Simulation summary

formula  space group  case  expt.  functional  remark  result
Bi2Sb4SeTe8  P3m1  neutral Bi-on-Sb antisite (site 2 of 4), 45-atom cell  -  r²SCAN+D4  -  calculated max. energy gap near E_F 0.337 eV; calculated E_LUMO − E_HOMO 0.337 eV
NiCu3  R-3m  -  Cu0.75Ni0.25 (alloy, Fm-3m): band gap = 0 eV (metallic, no gap)  r2SCAN meta-GGA  -  calculated E_g 0.00 eV
orthorhombic YAgZrS4  Imma, #74  -  -  PET-OMat-S (machine-learned potential)  -  average volume per atom 23.9 Å3/atom
rhombohedral Y2Sc3In2N7  R3m, #160  Hf on the Sc site (site 3 of 3), sublattice concentration 1/9  -  r²SCAN+SOC  doubtful: it includes the strain energy of another functional's geometry  energy of substitution 0.10 eV
ScMn6Ge6  P6/mmm  As substituting for Ge (site 3 of 3), 1 in 18  -  r2SCAN meta-GGA  -  near-Fermi-level density of states (DOS, window half-width ≈ 0.4 eV) 0.384 states/eV per atom; spin polarization near the Fermi level -10.70 %; cell spin magnetic moment 38.22 μ_B; maximum atom-resolved spin moment 2.475 μ_B
V10Mo  C2/m  -  -  PET-MAD-S 1.6 (machine-learned potential)  -  average volume per atom 13.7 Å3/atom
cubic RhP3  Im-3, #204  neutral P-on-Rh antisite defect, 32-atom cell, Rh-rich growth conditions  -  HSE06 hybrid DFT  doubtful: it includes the strain energy of another functional's geometry  E_form 5.71 eV
(110)-oriented tetragonal Mg4In2N surface  I4_1/amd, #141  6.2 Å thick film  -  r²SCAN+rVV10  -  calculated E_g 0.00 eV
monoclinic Ta2Mo2C3  C2/m, #12  -  -  mBEEF  -  calculated E_g 0.00 eV
trigonal InAl3P2As2  P3m1, #156  S on the P site (next to 1 Al and 3 In), sublattice concentration 1/18  -  HSE06 hybrid DFT  -  calculated max. energy gap near E_F 2.000 eV; maximum atom-resolved spin moment 0.054 μ_B
orthorhombic Cr16Si2Al9  Fmm2, #42  pair in the far arrangement  -  PET-MAD-S 1.6 (machine-learned potential)  -  pair association energy (negative favors association) 0.063 eV
Ta6Mo  I4/mmm  -  -  PBEsol+DMFT  -  calculated E_g 0.00 eV
(100)-oriented tetragonal SrRhGa surface  P4/nmm, #129  13.1 Å thick film  -  r²SCAN+SOC  -  work function 2.94 eV
(010)-oriented orthorhombic MgCoAs surface  Pnma, #62  7.9 Å thick film  -  r2SCAN meta-GGA  -  surface energy γ 1.22 J/m^2
(100)-oriented orthorhombic GaAlAsSb surface  Pmm2, #25  18.8 Å thick film  -  HSE06 hybrid DFT  -  calculated E_g 1.15 eV
(100)-oriented tetragonal LaCuIrGe2 surface  I-4m2, #119  8.3 Å thick film  -  rev-vdW-DF2  -  near-Fermi-level density of states (DOS, window half-width ≈ 0.2 eV) 0.600 states/eV per atom
USi2  I41/amd  -  formation enthalpy = -131 kJ/mol (direct-reaction calorimetry)  DFT (PBEsol)  -  ΔE_f -0.31 eV/atom
Pt2NiCu2Al7  Cm  -  -  rMS-RPBEl  doubtful: it includes the strain energy of another functional's geometry  ΔE_f -0.47 eV/atom
monoclinic C3N2H4I  C2/m, #12  -  -  r²SCAN+D4  doubtful  directional harmonic mean hole mass ⟨1/m_h*⟩⁻¹ 3.483 mₑ
orthorhombic La2CN3Cl  Cmmm, #65  -  a = 9.634, b = 13.391, c = 3.957 Å (293 K, diffraction, on the paper's own axes)  r2SCAN meta-GGA  -  a-axis lattice constant 9.630 Å; lattice parameter b 13.45 Å; length of lattice vector c 3.946 Å
trigonal Hf2SnSe6  P-31m, #162  -  -  r²SCAN+rVV10+SOC  -  average volume per atom 25.9 Å3/atom
tetragonal ZnCP2  I-42d, #122  -  -  DFT (PBEsol)  -  average volume per atom 23.6 Å3/atom
(110)-oriented orthorhombic VTiSi4 surface  F222, #22  6.0 Å thick film  -  r2SCAN meta-GGA  -  net magnetic moment μ 0.23 Bohr magnetons per atom
rhombohedral ZnTiF6  R-3, #148  -  -  HSE06 hybrid DFT  -  calculated E_g 6.58 eV